DFT results

Calculations on LiAuCl2 (R-3m) with SevenNet-0 (machine-learned potential) yield a V/N of 19.6 Å³/atom.

With SevenNet-0 (machine-learned potential), we obtain for the copper tin germanide Cu6SnGe (#25) (+3% [001] uniaxial strain) a V/N of 13.7 Å³/atom.

Calculations on Li4Cu2GeSb (P-4m2) (+1.2% biaxial strain in the (100) plane) with MACE-MPA-0 (machine-learned potential) yield a V/N of 14.9 Å³/atom.

Calculations on NbTaCN (#123) (+4.5% [001] uniaxial strain) with PBE yield a V/N of 11.3 Å³/atom.

With PBE, we obtain for Ta6CN2 (#162) (P-31m ordering, 67% unlike pairs) a V/N of 13.6 Å³/atom.

With PBEsol, we obtain for the cadmium indium vanadium oxide Cd2InVO6 (#12) a V/N of 11.6 Å³/atom.

With PBE, we obtain for the gallium aluminum phosphide Ga2AlP3 (#44) a V/N of 21.2 Å³/atom.

With PBE, we obtain for the Ta-Al compound TaAl (#12) a V/N of 17.0 Å³/atom.

Calculations on Ga2In2SeTe3 (#42) (+3% (100) biaxial strain) with PBE yield a V/N of 31.7 Å³/atom.

Experiment gives unstrained CsCl (Pm-3m) a volume of 34.84 Å³/atom (diffraction). With AM05, we obtain for the cesium chloride CsCl (#221) (-1.5% (110) biaxial strain) a V/N of 34.5 Å³/atom.

With PBE, we obtain for the ruthenium palladium nickel silicide RuPdNiSi6 (#156) a V/N of 14.9 Å³/atom.

Measurements on HgS (F-43m) find a volume of 25.05 Å³/atom (diffraction). Calculations on zinc-blende HgS with LDA yield a V/N of 24.8 Å³/atom.

Calculations on Ta2WS6 (Cm) with PBE+D3(BJ) yield a V/N of 18.1 Å³/atom.

Calculations on Ga2AsSb (#156) with SevenNet-l3i5 (machine-learned potential) yield a V/N of 26.7 Å³/atom.

With MACE-MPA-0 (machine-learned potential), we obtain for TaSi2C3 (#156) (+0.5% (11-20) biaxial strain) a V/N of 11.9 Å³/atom.

With PBE, we obtain for the rubidium silver bismuth chloride Rb2AgBiCl6 (#123) (at p = 2 GPa) a V/N of 30.8 Å³/atom.